DFT results

According to r²SCAN, Ag3Al5 in Cm (-2% biaxial strain in the (001) plane) has a V/N of 16.0 Å^3/atom. As measured, La2Sb (I4/mmm) has a = 4.626, c = 18.06 Å (powder, 298 K, X-ray diffraction) and a density of 6.87 g/cm³ (298 K, X-ray density). According to r²SCAN, La2Sb in I4/mmm has a cell parameter a of 4.655 angstrom, a lattice parameter c of 18.30 angstrom, a calculated density of 6.696 g/cm^3, an average nearest-neighbour interatomic distance of 3.327 angstrom, a shortest Sb–neighbor distance in the first coordination shell of 3.345 angstrom and a longest Sb bond length in the first coordination shell of 3.436 angstrom. According to r²SCAN, Mo2VTiO6 in R3 (uniaxially strained by -2% along [0001]) has a density of states within about 0.2 eV of the Fermi energy of 0.549 states/eV per atom and a uniaxial tensile stress (negative in compression) of -1.609 GPa. Experiment gives AlRhU (P-62m) a net moment of 0.35 μB/atom (at 2 K, by magnetometry, on a single crystal). At the GGA-PBEsol level, AlRhU in P-62m shows a magnetization M of 0.59 Bohr magnetons per atom. According to r2SCANh, scheelite-type ErAsO4 (fixed GdAsO4 cell) has a maximum atom-resolved spin moment of 2.981 Bohr magnetons. According to r²SCAN, Pb7Se3Te4 in R-3m (uniaxially strained by +1.6% along [0001]) has a cell parameter a of 4.490 angstrom, a lattice parameter c of 78.53 angstrom, a calculated density of 7.987 g/cm^3, an average nearest-neighbour interatomic distance of 3.167 angstrom, a shortest Se–neighbor distance in the first coordination shell of 3.118 angstrom and a longest Se bond length in the first coordination shell of 3.121 angstrom. At the HSE level, monoclinic BiBaO3 in C2/m (uniaxially strained by +3% along [001]) shows a calculated E_g (direct) of 2.037 eV, a total energy per atom referenced to zero strain of 7.314 meV atom⁻¹ and a uniaxial tensile stress (negative in compression) of 4.810 GPa. At the GGA-PBEsol level, HgNb4C2As in P-6m2 shows a calculated energy gap of 0.00 eV. In experiments on Al2BaO4 (P63), the band gap is 5.8 eV (approximate). At the GGA-PBEsol level, paraelectric Al2BaO4 shows a calculated energy gap of 3.94 eV. As measured, ZnO (P63mc) has a volume of 11.80 Å³/atom (diffraction). According to rev-vdW-DF2, ZnO in P3m1 has a V/N of 12.1 Å^3/atom. At the HSE level, SrSbO3 in C2/m (remark: doubtful: two programs disagree under PBEsol) shows a Hill-averaged shear modulus G_H of 53.32 GPa, a Hill-averaged Young's modulus of 142.3 GPa, a ν_H of 0.335, a longitudinal wave velocity of the polycrystalline aggregate of 5.986 km s⁻¹, a transverse acoustic velocity v_T in polycrystalline form of 2.985 km s⁻¹ and a θ_D from the mean sound velocity of 411.0 K. According to DFT-LDA, As4GeS8 in F-43m has an E_onset (α = 10 μm⁻¹) of 1.601 eV, a power reflection coefficient at 589 nm of 40.37 %, a refractive index at 589 nm of 4.359, an extinction coefficient k at 589 nm of 0.720, a refractive index at 193 nm of 1.278 and an extinction coefficient k at 193 nm of 2.229. According to rMS-RPBEl, InB3N3Sb in P3m1 (remark: doubtful: it includes the strain energy of another functional's geometry) has a formation energy from the elements of -0.25 eV/atom. In the lab, unstrained Pt3V (phase not stated) shows an ordered moment of 1 μB (for V, 1.7 K, atomically ordered). At the GGA-PBEsol level, D022 Pt3V (+1.5% biaxial strain parallel to (100), zero out-of-plane strain) shows a density of states within about 0.2 eV of the Fermi energy of 0.944 states/eV per atom, an average electron speed at the Fermi level of 3.074 10⁵ m/s, a near-E_F spin polarization of 29.95 %, a maximum atom-resolved spin moment of 0.614 Bohr magnetons, a total energy per atom referenced to zero strain of 11.22 meV atom⁻¹ and an average of the two in-plane principal stresses (tension taken as positive) of 8.341 GPa. According to r2SCAN+D3(BJ), C22H4F8O2 in P-1 (at 4 GPa) has a calculated energy gap of 1.54 eV. According to BEEF-vdW, RhRb5TeO2 in P4/mmm has a compression modulus of 18 GPa. At the SevenNet-0 (machine-learned potential) level, TlK2As in Amm2 shows a V/N of 37.6 Å^3/atom. At the SG4 level, ScInTe2 in P-3m1 shows a V/N of 29.2 Å^3/atom. At the GGA-PBEsol level, Ni3PtSe6 in R3 shows a calculated energy gap of 0.00 eV. At the PBEsol+DMFT level, Ru2Bi3ScO9 in C2/m (external pressure of 10 GPa) shows a maximum PM-phase persistent d-shell moment of 0.615 Bohr magnetons, a largest instantaneous d-shell moment m_inst of 1.408 Bohr magnetons and a quasi-particle mass in units of the bare band mass of 2.027. At the HSEsol level, Ba2ZnSeO6 in Fm-3m (+2.4% uniaxial strain along [001], other dimensions held) shows a calculated E_g (direct) of 0.916 eV. According to rev-vdW-DF2, VHf3S8 in R-3m has a near-E_F spin polarization of 76.33 %. Measurements on NbInO4 (P2/c) find a volume of 11.96 Å³/atom (diffraction). At the SevenNet-0 (machine-learned potential) level, NbInO4 in P2/c shows a V/N of 12.6 Å^3/atom. At the PBE0 level, CdHgMgS3 in P3m1 shows a calculated energy gap of 2.32 eV. At the GGA-PBEsol level, GaCoRuTa in F-43m ((111) biaxial strain, ε = -2%) shows a magnetization M of 0.23 Bohr magnetons per atom. At the r2SCAN+D3(BJ) level, CdBi2S4 in R-3m shows a V/N of 24.3 Å^3/atom. In the lab, C14H9I (Pnma) at ambient pressure shows a volume of 11.48 Å³/atom (293 K, diffraction). At the HSE06+D3(BJ) level, C14H9I in Pnma (external pressure of 1.5 GPa) shows a V/N of 10.1 Å^3/atom. In experiments on FeS (P-62c) at ambient pressure, the volume is 15.10 Å³/atom (diffraction). According to DFT-LDA, FeS in P-6m2 (at 6 GPa) (remark: not the ground state) has a V/N of 11.7 Å^3/atom. According to GGA-PBEsol, Bi2SnHg in Fm-3m (external pressure of 1.5 GPa) (remark: doubtful) has a density of states within about 0.2 eV of the Fermi energy of 0.639 states/eV per atom and an average electron speed at the Fermi level of 8.473 10⁵ m/s. According to rev-vdW-DF2, AgS2TaO7 in Cmcm ((100) biaxial strain, ε = -1.6%) (remark: doubtful) has an electron effective mass of 2.07 m₀. At the HSE03 level, CrLiSe2 in R-3m shows a magnetization M of 0.75 Bohr magnetons per atom. At the r²SCAN level, In2S3 in Cc shows an electron effective mass of 0.24 m₀.